First-principles data

1. monoclinic GaAl2BN4 [Pm, #6], at 12 GPa: PBE maximum distance from N to its first-shell neighbors 1.972 angstrom, (V − V0)/V0 -5.081 %
2. NiAs-type AlAs [P63/mmc, #194]: r2SCAN DOS within ~0.2 eV of EF 0.155 states/eV per atom, mean magnitude of the group velocity on the Fermi surface 7.037 10⁵ m/s
3. monoclinic LuSc2CoSi3 [C2/m, #12]: PBE average volume per atom 17.3 Å³/atom
4. monoclinic Cd2P2O7 [C2/m, #12]: PBEsol average volume per atom 12.6 Å³/atom [measured: Cd2P2O7 (P-1): volume 12.12 Å³/atom (292 K, diffraction)]